{"formula": "BaNiO2", "sg": "Cmcm", "case": "+3.6% shear, axes [001] and [010]", "xc": "LDA", "calculated smallest direct gap [eV]": 0.218}
{"formula": "Sc2CdSi2", "sg": "P4/mbm", "xc": "PBEsol", "remark": "without LO-TO splitting", "top optical phonon [cm⁻¹]": 451}
{"formula": "Cd4MgTe5", "sg": "Imm2", "xc": "PET-MAD-S 1.6 (machine-learned potential)", "shear modulus (Hill average) [GPa]": 10.52, "Young's modulus (Hill average) [GPa]": 28.85, "Poisson's ratio (Hill average)": 0.370, "longitudinal speed of sound in a polycrystal [km/s]": 3.107, "transverse speed of sound in a polycrystal [km/s]": 1.410, "elastic Debye temperature [K]": 144.8}
{"formula": "CdHgZn2TeSe3", "sg": "Cm", "xc": "MACE-MPA-0+D3(BJ) (machine-learned potential)", "volume [Å³ per atom]": 27.3}
{"formula": "Bi6S2Se2Te5", "sg": "C2/m", "xc": "HISS", "calculated band gap [eV]": 1.09}
{"formula": "La4O", "sg": "Pm-3m", "xc": "HSE06", "bulk modulus [GPa]": 47}
{"formula": "Ti2Au4Ni2B", "sg": "I4/mmm", "xc": "HISS", "calculated band gap [eV]": 0.00}
{"formula": "NiPd3O4", "sg": "Fmmm", "xc": "PBEsol", "volume [Å³ per atom]": 11.6}
{"formula": "BaCaZnCd", "sg": "F-43m", "xc": "optB88-vdW", "volume [Å³ per atom]": 31.4}
{"formula": "MgZrSb", "sg": "P4/nmm", "xc": "HSE06", "energy of formation [eV per atom]": -0.65}
{"formula": "Mg3Hf4Zr2", "sg": "P-1", "xc": "PBEsol", "volume [Å³ per atom]": 22.2}
{"formula": "Pd2P", "sg": "Fm-3m", "case": "using the Cu2P cell parameters", "xc": "PBEsol", "remark": "without LO-TO splitting", "top optical phonon [cm⁻¹]": 372}
{"formula": "wurtzite gallium nitride", "case": "(10-10) in-plane biaxial strain of +2%, no out-of-plane cell relaxation", "xc": "PET-OMat-S (machine-learned potential)", "energy relative to the unstrained cell [meV/atom]": 11.90, "mean in-plane stress, positive in tension [GPa]": 7.676}
{"formula": "lead(II) oxide", "sg": "Pnma", "case": "(100) plane strained biaxially by -3%", "xc": "r2SCAN+rVV10", "lowest optical phonon at the zone centre (negative if imaginary) [cm⁻¹]": 16.04}
{"formula": "MgZnCdSe2Te", "sg": "P1", "xc": "r2SCAN", "shear modulus (Hill average) [GPa]": 18.81, "Young's modulus (Hill average) [GPa]": 50.12, "highest zone-centre vibration of the computed cell [cm⁻¹]": 284.9, "energy of mixing from MgZn2Se2Te and MgCd2Se2Te in the Cm structure [meV/atom]": 2.017, "Poisson's ratio (Hill average)": 0.332, "longitudinal speed of sound in a polycrystal [km/s]": 3.931}
{"formula": "CaScZnGa", "sg": "F-43m", "xc": "SCAN+rVV10", "energy of formation [eV per atom]": -0.44}
{"formula": "MgMn2Hg2Te5", "sg": "Imm2", "xc": "PBEsol", "remark": "not the ground state", "volume [Å³ per atom]": 32.4}
{"formula": "Sn2GeSTe2", "sg": "P3m1", "case": "under an applied pressure of 4 GPa", "xc": "r2SCAN", "change in volume [%]": -9.459}
{"formula": "potassium oxide", "sg": "P4_2/mnm", "observed": "K2O (Fm-3m): static permittivity 16 (at 450 MHz)", "xc": "PBEsol", "remark": "doubtful", "static permittivity": 11.1}
{"formula": "TeSeO6", "sg": "R-3", "case": "uniaxial strain ∥ [0001]: -1.2%", "xc": "LDA", "calculated band gap [eV]": 1.20}
{"formula": "Ir2Ag5", "sg": "C2/m", "xc": "PET-OMAD-S (machine-learned potential)", "remark": "without LO-TO splitting", "top optical phonon [cm⁻¹]": 198}
{"formula": "LiCaRuGa3", "sg": "R3m", "case": "(0001) plane strained biaxially by -1.5%", "xc": "r2SCAN+SOC", "volume [Å³ per atom]": 17.2}
{"formula": "rocksalt magnesium selenide", "sg": "Fm-3m", "case": "(110) plane strained biaxially by +3%", "xc": "r2SCAN", "energy relative to the unstrained cell [meV/atom]": 15.77, "mean in-plane stress, positive in tension [GPa]": 3.996}
{"formula": "MgCdZn2Te4", "sg": "P3m1", "xc": "PET-OMat-S+D3(BJ) (machine-learned potential)", "volume [Å³ per atom]": 31.0}
{"formula": "ScLuO3", "sg": "P-6m2", "xc": "r2SCAN", "static permittivity": 11.8}
{"formula": "Co2CdGe2", "sg": "P-3m1", "xc": "r2SCAN", "remark": "without LO-TO splitting", "top optical phonon [cm⁻¹]": 314}
{"formula": "Cu2SiO4", "sg": "I-42d", "case": "(001) plane strained biaxially by +1.6%", "xc": "PBEsol+DMFT", "calculated band gap [eV]": 4.58}
{"formula": "RuRh2Pt", "sg": "I-4m2", "xc": "r2SCAN", "lattice constant a [Å]": 3.816, "lattice constant c [Å]": 7.703, "density [g/cm³]": 14.86, "mean distance to the nearest neighbour [Å]": 2.698, "shortest distance from Rh to its first shell of neighbours [Å]": 2.698, "longest distance from Rh to its first shell of neighbours [Å]": 2.711}
{"formula": "In2Sn", "sg": "P6_3/mmc", "xc": "MACE-MPA-0 (machine-learned potential)", "volume [Å³ per atom]": 27.5}
{"formula": "BaAgP", "sg": "P-6m2", "case": "uniaxial strain ∥ [0001]: -1.5%", "observed": "unstrained BaAgP (P63/mmc): volume 25.76 Å³/atom (diffraction)", "xc": "r2SCAN", "volume [Å³ per atom]": 25.9}
{"formula": "RaHfO3", "sg": "Pm-3m", "xc": "r2SCAN+D3(BJ)-ATM", "remark": "doubtful", "hole mass (harmonic mean over directions) [m_e]": 1.374}
{"formula": "BeTe", "sg": "F-43m", "case": "+3.38% shear strain between [110] and [001]", "observed": "unstrained BeTe (zinc blende, F-43m): band gap 2.8 eV (300 K, indirect, optical reflection)", "xc": "HSE06", "calculated band gap [eV]": 2.54}